Simulation summary

[PBE] FHfInN2 (P-6m2): calculated density = 7.886 g/cc, average nearest-neighbour interatomic distance = 2.138 Å, lattice parameter a = 3.558 Å, lattice parameter c = 6.535 Å, mean In-site bond distance (CN = 5) = 2.077 Å
[rev-vdW-DF2] As4SeS (Pc), at 2 GPa: density of states within about 0.4 eV of the Fermi energy = 0.378 states/eV per atom
[PBE+D3(BJ)] HgLiP (F-43m) (remark: doubtful): speed of sound (longitudinal, polycrystalline) = 3.813 km s⁻¹, polycrystalline transverse sound velocity = 2.146 km s⁻¹, θ_D^el = 268.1 K
[LDA] cubic O2Ti (Fm-3m): volume = 8.9 Å^3/atom [experiment: O2Ti (P42/mnm): volume = 10.41 Å³/atom (diffraction)]
[PBEsol] Mn2Ni4SiZn (R-3m): net spin moment = 1.00 μB/atom
[LDA] Fe3Ge8Mn (C222), uniaxial strain ∥ [010]: +1%: net spin moment = 0.33 μB/atom
[PBE+D3(BJ)] B5In3N8 (P3m1): calculated density = 4.662 g/cc, average nearest-neighbour interatomic distance = 1.808 Å, lattice parameter a = 2.652 Å, lattice parameter c = 29.86 Å, first-shell ⟨d⟩ at the In site = 2.283 Å
[SCAN] PtCoNi6 (P4/mmm): density of states within about 0.2 eV of the Fermi energy = 0.943 states/eV per atom, spin polarization near E_F = -64.69 %, maximum spin magnetic moment on a single atom = 1.980 Bohr magnetons
[PBE] Si2TaTi (R-3m), (0001) plane strained biaxially by +1%: density of states within about 0.2 eV of the Fermi energy = 0.624 states/eV per atom, average electron speed at the Fermi level = 3.968 10⁵ m/s, strain-induced change in total energy = 1.069 meV/atom, average in-plane stress (tensile positive) = 0.905 GPa
[PBEsol] CNNbTi (Cm), (001) plane strained biaxially by -1.5%: density of states within about 0.4 eV of the Fermi energy = 0.331 states/eV per atom, strain-induced change in total energy = 8.866 meV/atom, average in-plane stress (tensile positive) = -9.316 GPa
[PET-OMat-S (machine-learned potential)] L12 Ni3Pt, +2.25% (001) biaxial strain, out-of-plane dimension fixed: strain-induced change in total energy = 16.85 meV/atom, average in-plane stress (tensile positive) = 9.327 GPa
[PBEsol] Cd2HgSTe2 (P3m1): enthalpy of formation = -0.35 eV atom⁻¹
[PBE+D3(BJ)] rhombohedral I3Sb: calculated lowest direct band-gap energy E_dir = 2.020 eV [experiment: band gap = 2.3 eV]
[LDA] PbSe (Cmcm) (remark: doubtful): harmonic mean of the directional hole effective masses = 0.155 m0 [experiment: PbSe (Fm-3m): hole mass = 0.34 m_e (weighted average)]
[PBEsol] AlAs3Ga2 (Imm2), (001) plane strained biaxially by +1.6%: lattice parameter a = 4.092 Å, b-axis length = 12.27 Å, lattice parameter c = 5.591 Å, calculated density = 4.630 g/cc, average nearest-neighbour interatomic distance = 2.474 Å, d_min(Al–first shell) = 2.471 Å
[r²SCAN] O3SnZn2 (P3m1): calculated band gap E_g = 0.00 eV
[LDA] ZrTiS4 (P-3m1), +1.2% biaxial strain in the (0001) plane: strain-induced change in total energy = 2.972 meV/atom, average in-plane stress (tensile positive) = 2.069 GPa
[r²SCAN] ScYAlN3 (P3m1): average electron effective mass = 0.33 m0
[GFN1-xTB (tight binding)] AlAs6Ga5 (R3): volume = 23.6 Å^3/atom
[r²SCAN] PbSi7 (Pm): G_Hill = 52.38 GPa, polycrystalline Young's modulus (Hill) = 129.4 GPa, VRH Poisson's ratio = 0.236, speed of sound (longitudinal, polycrystalline) = 6.321 km s⁻¹, polycrystalline transverse sound velocity = 3.717 km s⁻¹, θ_D^el = 437.0 K
[PBEsol] tetragonal InTe (I4/mcm), at 4 GPa: calculated band gap E_g = 0.00 eV [experiment: InTe (tetragonal TlSe-type, I4/mcm) at ambient pressure: band gap = 0.4 eV (77 K, scanning tunnelling spectroscopy)]
[PBEsol+U] AsBrCrLi (P3m1): maximum spin magnetic moment on a single atom = 3.686 Bohr magnetons
[B3LYP] Cd3SSeTe (P3m1): calculated lowest direct band-gap energy E_dir = 1.087 eV
[PBE] ZrPtSi (Pnma): lowest optical phonon frequency at Γ (imaginary shown as negative) = 75.26 cm-1